DFT results

With r²SCAN, we obtain for monoclinic CaLa8Rh4 in #12 a formation energy from the elements of -0.54 eV per atom.

Calculations on triclinic Ta2Ni9Ir in #2 with r²SCAN yield a Bader partial charge averaged over Ta sites of 1.31 e, a Bader partial charge averaged over Ni sites of -0.20 e and a Bader partial charge averaged over Ir sites of -0.83 e.

With r2SCAN+U, we obtain for monoclinic NiTaO4 in #13 a spin splitting between the valence band edges of 0.24 eV and a spin splitting between the conduction band edges of 1.90 eV.

Calculations on AcPuTe2 in R-3m with HSE06 yield a calculated VBM–CBM gap of 0.00 eV.

With r²SCAN, we obtain for tetragonal GdPt2AlSi in #129 a DOS(EF) (with SOC) of 0.51 per eV per atom.

Calculations on orthorhombic Cs2RbBr3 in #71 with r2SCAN+rVV10 yield a CBM effective mass of 0.39 m_0.

With r²SCAN, we obtain for hexagonal ScTi2B6 in #191 a scandium 3d density of states at the Fermi energy per eV per scandium atom of 0.35, a titanium 3d density of states at the Fermi energy per eV per titanium atom of 0.50 and a boron 2p density of states at the Fermi energy per eV per boron atom of 0.061.

With r2SCAN+rVV10, we obtain for monoclinic MgSiS3 in #11 an elastic tensor component C44 of 6.5 GPa, an elastic tensor component C55 of 7.8 GPa, an elastic tensor component C66 of 27.8 GPa, an elastic tensor component C15 of -1.9 GPa, an elastic tensor component C25 of 3.1 GPa and an elastic tensor component C35 of -3.4 GPa.

With r²SCAN, we obtain for PbCl2-type BaBrCl in Pnma a non-SOC r2SCAN band gap of 5.27 eV.

Calculations on monoclinic Mg3AuGa3 in #12 with r²SCAN yield an average Bader volume per Mg atom of 6.9 Å³, an average Bader volume per Au atom of 31.2 Å³ and an average Bader volume per Ga atom of 26.8 Å³.

With r2SCAN+rVV10, we obtain for triclinic C20H10O18Sm2 in #2 a CBM effective mass of 7.20 m_0.

With r2SCAN+rVV10 shifted to the HSE06 gap, we obtain for monoclinic C3H6N10O2 in #7 a direct absorption onset at α = 1 μm⁻¹ of 3.34 eV, a calculated onset energy in excess of the band gap Eg of 0.00 eV, a direct absorption onset at α = 10 μm⁻¹ of 3.38 eV, an optical absorption coefficient for vertical transitions at a wavelength of 589 nm of 0.00 per μm and an ideal solar cell efficiency η (thickness L = 0.5 μm, direct absorption) of 2.0 %.

Calculations on YPd3In2 in Pnma with r²SCAN yield a Bader partial charge averaged over Y sites of 1.77 e, a Bader partial charge averaged over Pd sites of -0.83 e and a Bader partial charge averaged over In sites of 0.36 e.

Calculations on orthorhombic K3Ti2Cl9 in #36 with r2SCAN+U+rVV10 yield a calculated smallest direct gap of 1.55 eV.

With r²SCAN, we obtain for rhombohedral Ca2La3Sb3O14 in #166 a shear modulus G of 84.5 GPa, a Young modulus of 214 GPa, a Poisson's ratio (μ) of 0.27, a theoretical density of 5.90 g/cm3, a bulk modulus B of 153 GPa and a universal anisotropy index A^U of 0.12.

Calculations on triclinic C9H8N4O2S in #2 with r2SCAN+rVV10 yield an average volume per atom of 9.8 Å³/atom. In the lab, C9H8N4O2S (P-1) shows a volume of 10.30 Å³/atom (120 K, diffraction).